First-principles data

Au2SnS2 (P21/c) was studied in HSE06, where its computed min. direct gap equals 1.81 eV. Within HSE06, O₁₂Sr₉Y₂ (Cmmm) is found to have a computed min. direct gap of 4.63 eV. ClCsK (R3m) was studied in PBEsol, where its intrinsic (phonon-limited) resistivity along the easy transport direction at 300 K equals 14.51 micro-ohm cm, its electrical resistivity anisotropy ratio (max/min) equals 35.00, its ρph(77 K) from Ziman's resistivity formula equals 4.74 micro-ohm cm, its temperature coefficient of the phonon-limited resistivity at 300 K equals 0.341 % per K, its τ_Drude(300 K) equals 48.3 fs and its plasma frequency (PBEsol) equals 2.17 eV. Within r²SCAN+rVV10, GeNiS (Pbca) is found to have a cell volume per atom of 14.8 A^3/atom. Mo₆S₆Se₂Th (R3̄) was studied in r2SCAN, where its computed bandgap equals 0.90 eV. O₆SrV₂ (C2/m) was studied in r2SCAN, where its cell volume per atom equals 13.1 A^3/atom. Measurements on O6SrV2 (Pnma) find a volume of 12.49 Å³/atom (diffraction). Within r2SCAN, half-Heusler PbPdZr (F4̄3m) is found to have a cell volume per atom of 22.2 A^3/atom. Ba₂F₁₀Hf₂O₂ (C2/m) was studied in the Bethe-Salpeter equation for an X-ray absorption spectrum (on r²SCAN's bands), where its Bethe–Salpeter O 1s photoabsorption cross section at the lowest-energy peak equals 5.77 Mb. Al₅GaZn₃ (P3m1) was studied in r²SCAN with the coupling to phonons, where its r2SCAN Sommerfeld coefficient equals 9.37 mJ/(mol K²). Within Boltzmann equation in r²SCAN, Be₇O₈Zn (P4̄m2) (temperature: 300) is found to have an orientationally averaged κ_lat at 300 K from r2SCAN of 81.8 W/m-K, a r2SCAN BTE phonon thermal conductivity κph in the direction of poorest heat conduction at 300 K of 18.89 W/m-K, a κph anisotropy ratio (max/min, 300 K, r2SCAN-BTE) of 6.00, an average phonon broadening relative to mode frequency at 300 K from the BTE with the r2SCAN functional of 0.36 % and an off-diagonal fraction κOD/κL at 300 K (BTE, r2SCAN) of 0.49 %. Within r2SCAN, Al₆Li₈Nb₈O₅₀Ti₇W (P1) (NSP calculation) is found to have a heat of formation of -2.92 eV per atom. Within r²SCAN with independent particles and HSE06's gap, defect chalcopyrite Al₂Te₄Zn (gap: HSE06, wavelength: 193, thickness: 500) is found to have a difference in optical absorption threshold between polarizations of 0.02 eV, an α(193 nm) of 158.58 per μm, a maximum theoretical power conversion efficiency (PCE) of a solar absorber layer 500 nm thick of 10.3 % and an ε∞ (IPA) of 7.19. the Au₂Be(105) surface (I4/mmm) was studied in LDA, where its surface energy γ equals 1.34 J m-2. In₂MoS₂ (P6₃/mmc) was studied in rVV10, where its ρ equals 5.65 g/cm3, its formation energy ΔEcp relative to the most competing phases equals 48 meV/atom and its total density of states (TDOS) at EF equals 0.32 per eV per atom. tetragonal MoO₄Sr was studied in r2SCAN, where its computed min. direct gap equals 4.16 eV. The (010) surface of PtGeS (Pca21) was studied in r²SCAN+D4, where its IP equals 5.84 eV.